Crystal & Space group & experimental value & Method & V/N [A^3/atom] \\
\hline
triclinic Sn2Zn2As3Sb & P1, #1 & - & DFT (r2SCAN) & 26.8 \\
orthorhombic Sn2Te3 & Pnma, #62 & - & rev-vdW-DF2 & 32.2 \\
tetragonal Zn5S4Te & I-4, #82 & - & MACE-MPA-0 (machine-learned potential) & 21.8 \\
orthorhombic AlGaRhRuTa2 & Amm2, #38 & - & HISS & 14.9 \\
orthorhombic SiO2 & P212121, #19 & volume = 15.57 Å³/atom (diffraction) & rigid-ion Morse (force field) & 13.3 \\
orthorhombic Pd5Rh & Cmmm, #65 & - & PET-OMAD-S (machine-learned potential) & 14.4 \\
tetragonal CaSrBa2 & P4mm, #99 & - & WC & 48.9 \\
orthorhombic NiDy2BaO5 & Immm, #71 & volume = 13.75 Å³/atom (diffraction) & DFT (PBEsol) & 13.2 \\
rhombohedral ReZnF6 & R-3, #148 & - & hybrid DFT (HSE06) & 14.1 \\
Sc2MgSe4 spinel & - & - & DFT (r2SCAN) & 24.9 \\
orthorhombic CoNbAs & Pnma, #62 & - & PET-MAD-S 1.6 (machine-learned potential) & 13.8 \\
orthorhombic Ga2Al2InAu3Ca2 & I212121, #24 & - & DFT (r2SCAN) & 20.7 \\